Calculated properties

(11-20)-oriented GaInAsBi surface (P3m1, #156), 8.7 Å film by PBEsol => EA 3.76 eV
GaPO4 (C2221), (110) surface, 14.5 Å film by HSE06@PBE => calculated bandgap energy 6.21 eV; vs experiment: bulk GaPO4 (P3121): band gap = 7.1 eV